* Cs3Sb2Br9 (space group P-3m1): vdW-DF3-opt2 atomic volume 36 A^3/atom; vs observed: volume = 37.80 Å³/atom (diffraction)
* cubic double perovskite Ba2YbTaO6: revPBE a-axis lattice constant 8.527 angstrom; vs observed: a = 8.39 Å (diffraction)
* L12 PdAu3: r2SCAN+D3 a-axis lattice constant 4.042 angstrom
* iseite (Mn2Mo3O8): revPBE net magnetic moment μ 0.0 μB/atom
* CsCl-type ScCu: BLYP a-axis lattice constant 3.294 angstrom; vs observed: a = 3.257 Å (experimental lattice constant quoted from earlier work)
* Laves phase CsBi2: HSEsol a-axis lattice constant 9.617 angstrom; vs observed: a = 9.746 Å (C15)
* cubic perovskite KMnF3 (space group Pm-3m): SCAN atomic volume 14 A^3/atom; vs observed: volume = 14.65 Å³/atom (293 K, diffraction)
* NaBaP3O9 (space group P2_12_12_1): PBE+D3 atomic volume 14 A^3/atom; vs observed: volume = 14.02 Å³/atom (diffraction)
* MoSi2-type Hf2Cu (space group I4/mmm): HSE06+D3 E_form -0.1 eV/atom
* dimorphite (As4S3) (space group Pnma): LAK E_form -0.2 eV/atom
* Li2CdGeS4 (space group Pmn21), on the r2SCAN structure: DD-r2SCANH with spin-orbit coupling theoretical smallest direct band-gap energy E_g,dir 4.21 eV; vs observed: optical gap = 3.1 eV (at an unstated temperature, by diffuse reflectance)
* gamma-Si3N4 (space group Fd-3m): optB88-vdW a-axis lattice constant 7.788 angstrom; vs observed: a = 7.738 Å (cubic spinel (gamma), powder, quoted from earlier experiment)
* Li2Pd3B (space group P4_332): vdW-DF-cx a-axis lattice constant 6.760 angstrom; vs observed: a = 6.753 Å (filled β-Mn type)
* Na3MoO4Cl (space group P4/nmm): vdW-DF3-opt2 E_form -2.2 eV/atom
* Cu2CdSiS4 (space group Pmn2_1): r2SCANh theoretical smallest direct band-gap energy E_g,dir 2.18 eV; vs observed: band gap = 2.45 eV (orthorhombic)
* half-Heusler ZrCoSb (space group F-43m): GGA-PBE isotropic modulus of rigidity 78.5 GPa, isotropic modulus of elasticity E 197 GPa, Poisson's ratio (polycrystalline average) 0.258, elastic stiffness c11 267 GPa, elastic stiffness c12 70.5 GPa, elastic stiffness c13 70.5 GPa; vs observed: Young's modulus = 207 GPa (half-Heusler, polycrystal, spark plasma sintered, PEM)